DFT results

monoclinic Cr2(PO4)(P2O7) [C2/c] (absolute temperature 300 K) was studied in r2SCAN+U, where its median MFP of heat-carrying phonons equals 45 nm, its median heat-carrier speed equals 4.1 km s⁻¹ and its median relaxation time of heat-carrying phonons equals 10 ps. tetragonal Ca4AsPO [I4mm] (absolute temperature 300 K) was studied in r2SCAN, where its lattice thermal conductivity along the a axis equals 2.3 W/(m·K), its b-direction phonon thermal conductivity kph equals 2.3 W/(m·K) and its lattice thermal conductivity κl in the c direction equals 1.6 W/(m·K). cubic Pt7Sb [Fm-3m] was studied in r2SCAN, where its plasma frequency ωp equals 3.8 eV, its rms Fermi velocity √⟨v_F²⟩ equals 0.26 ×10⁶ m/s, its N_↑(EF) + N_↓(EF) equals 1.31 per eV per atom, its λep equals 0.68, its transport EPC parameter equals 0.77 and its energy below which phonons contribute 50% of the transport coupling constant λtr equals 7.0 meV. P-type transport in rhombohedral PbSnTe2 [R-3m] was studied in r2SCAN+SOC (remark: The undoped crystal's own electrons and holes change the coefficient by 10 μV/K or more up to 10¹⁸ per cm³ at 300 K, up to 10¹⁹ at 600 K and up to 10²⁰ at 900 K, and the second set's often at heavier doping and lower temperature too. Those values hang on the gap, and on giving electrons and holes the same relaxation time. r2SCAN usually makes a gap too narrow. HSE06 gives these bands a gap of 0.06 eV), where its S (900 K, doping 1e+18 cm⁻³) equals 44 uV/K, its S (900 K, doping 1e+19 cm⁻³) equals 101 uV/K, its S (900 K, doping 1e+20 cm⁻³) equals 230 uV/K and its S (900 K, doping 1e+21 cm⁻³) equals 109 uV/K. Within r2SCAN, AgCu(SeO4)2 [P-1] is found to have an average self-force constant of Ag of 162 N/m, an average self-force constant of Cu of 195 N/m, an average self-force constant of Se of 834 N/m and an average self-force constant of O of 245 N/m. rhombohedral LiDySe2 [R-3m] was studied in r2SCAN, where its largest ωLO among the polar modes equals 314 cm^-1. A-type lutetium oxide was studied in r2SCAN (remark: without LO-TO splitting), where its highest-frequency Γ mode without LO–TO splitting equals 537 cm^-1. Experimentally, Lu2O3 (Ia-3) has a highest zone-centre phonon of 612 cm⁻¹ (Raman). rhombohedral Ti2Fe3Sb2 [R3m] was studied in r2SCAN, where its square root of the per-axis mean-square displacement (MSD) of Ti at 298 K equals 0.069 Å, its square root of the per-axis mean-square displacement (MSD) of Fe at 298 K equals 0.066 Å and its square root of the per-axis mean-square displacement (MSD) of Sb at 298 K equals 0.063 Å. P-type transport in orthorhombic SrAg2SiSe4 [I222] was studied in HSE06+SOC, where its (S²σ/τ)_max at T = 300 K equals 2.6 ×10¹⁰ W/(m K² s), its (S²σ/τ)_max at T = 600 K equals 7.1 ×10¹⁰ W/(m K² s) and its (S²σ/τ)_max at T = 900 K equals 13 ×10¹⁰ W/(m K² s). O 1s core electrons in n = 2 Ruddlesden–Popper Sr3Ti2O7 was studied in HSE06, where its core-level-to-VBM binding energy difference equals 526.31 eV. monoclinic CuZn(OH)3Cl [P2_1/m] was studied in r2SCAN+rVV10, where its phonon contribution to the Helmholtz free energy (T = 50 K) equals 141 meV atom⁻¹, its phonon contribution to the Helmholtz free energy (T = 100 K) equals 139 meV atom⁻¹, its phonon contribution to the Helmholtz free energy (T = 200 K) equals 130 meV atom⁻¹, its phonon contribution to the Helmholtz free energy (T = 298 K) equals 115 meV atom⁻¹, its phonon contribution to the Helmholtz free energy (T = 600 K) equals 38 meV atom⁻¹ and its phonon contribution to the Helmholtz free energy (T = 1000 K) equals -111 meV atom⁻¹. Within r2SCAN+rVV10 and r2SCAN, rhombohedral Y2CBr2 [R-3m] is found to have a ν of the strongest IR band of 288 cm^-1, an intensity of the strongest infrared line of 5132 km/mol, a total infrared intensity of 6270 km/mol and a largest ωLO among the polar modes of 547 cm^-1.